Compound, Symmetry, System, Theory, Remark, Result, experimental value
CsAu2PSe4, I222, at 1.5 GPa, HSE06 hybrid DFT, -, theoretical smallest direct gap 2.107 eV, -
ZrHfN2, No. 123, -, vdW-DF3-opt1, -, volume 12 Å³/atom, -
AlIn4N5, No. 160, -, GFN1-xTB (tight binding), -, shear modulus (Hill average) 32.32 GPa; Young's modulus (Hill average) 85.37 GPa; elastic constant C11 124.7 GPa; elastic constant C12 57.80 GPa; elastic constant C13 54.17 GPa; elastic constant C33 133.2 GPa, -
Cs2Sb2STe2Se, No. 1, -, r2SCAN meta-GGA, -, hole mass (harmonic mean over directions) 1.427 m_e, -
InNiRhCd, No. 216, -, RPA@r2SCAN, -, energy of formation -0.2 eV/atom, -
NbHfO4, No. 119, at 16 GPa, AM05, -, volume 12 Å³/atom, -
MnNaO2, No. 13, -, MACE-MPA-0 (machine-learned potential), -, volume 11 Å³/atom, MnNaO2 (C2/m): volume 10.70 Å³/atom (diffraction)
MgHfAu2, Fm-3m, -, AM05, -, volume 18 Å³/atom, -
Na6OTe2, P-3m1, -, PBEsol+D4, -, mean electron mass 0.19 m_e, -
Ga2In2BN5, No. 119, -, r2SCAN meta-GGA, -, mean electron mass 0.14 m_e, -
Cu4Sc3Y, No. 123, -, DFT (PBEsol), -, energy of formation -0.2 eV/atom, -
Au2Pt, No. 12, -, HSE06 hybrid DFT, -, volume 17 Å³/atom, -
CuZnAs, P63mc, -, HSE12s, without LO-TO splitting, top optical phonon 230 cm-1, -
SrCaAsI, R3m, -, PET-OMAD-S (machine-learned potential), -, elastic constant C44 17.52 GPa; Poisson's ratio (Hill average) 0.234; longitudinal speed of sound in a polycrystal 3.578 km/s; transverse speed of sound in a polycrystal 2.110 km/s; elastic Debye temperature 218.8 K, -
Ti2CdO5, No. 63, -, DFT (PBEsol), -, volume 14 Å³/atom, -
ZrNiF6, No. 166, on the lattice of PdZrF6, DFT (PBEsol), -, largest spin moment on one atom 1.737 μB, -
Zn4SeTe3, No. 38, -, DFT (PBEsol), -, bulk modulus 53 GPa, -
TaO, R-3m, at 8 GPa, SCAN, -, density of states within about 0.2 eV of the Fermi level 0.385 states/eV per atom; mean Fermi velocity 8.469 10⁵ m/s, -
Ga2AlNAs2, No. 44, +2.25% uniaxial strain along [100], DFT-LDA, -, theoretical band gap 0.0 eV, -
Ag2TeI4, No. 87, -0.8% biaxial strain in the (100) plane, SOGGA11-X, -, theoretical band gap 4.0 eV, -
Al4TaTi3, No. 5, -, HSE06 hybrid DFT, -, theoretical band gap 0.0 eV, -
InZr6Si, No. 200, -, HSE06 hybrid DFT, -, energy of formation -0.3 eV/atom, -
BiSc4Te4, No. 12, -, vdW-DF-cx, -, density of states within about 0.2 eV of the Fermi level 0.374 states/eV per atom, -
Al5TaTi2, No. 139, -, PET-OMAD-S (machine-learned potential), -, volume 16 Å³/atom, -
CdBaO2, No. 166, -, mTASK, -, hole mass (harmonic mean over directions) 0.901 m_e, -
AlAgSSe, No. 24, -, optB88-vdW, -, mean electron mass 0.17 m_e, -
SnZn2Se4, No. 111, -, AM05, -, energy of formation -0.5 eV/atom, -
TaCu3, Fm-3m, -, HSE06 hybrid DFT, -, theoretical band gap 0.0 eV, -
Ga2AlBAs4, P-42m, -, evGW@r2SCAN, -, theoretical smallest direct gap 1.741 eV, -
Rh3Ni3Sc2B4, No. 65, -, r2SCAN-L, -, density of states within about 0.4 eV of the Fermi level 0.423 states/eV per atom, -
PtCa2Se, No. 123, -, WC+SOC, -, hole mass (harmonic mean over directions) 0.250 m_e, -
Pd2Lu2Si, No. 71, -, PET-OMAD-S (machine-learned potential), -, energy of formation -0.9 eV/atom, -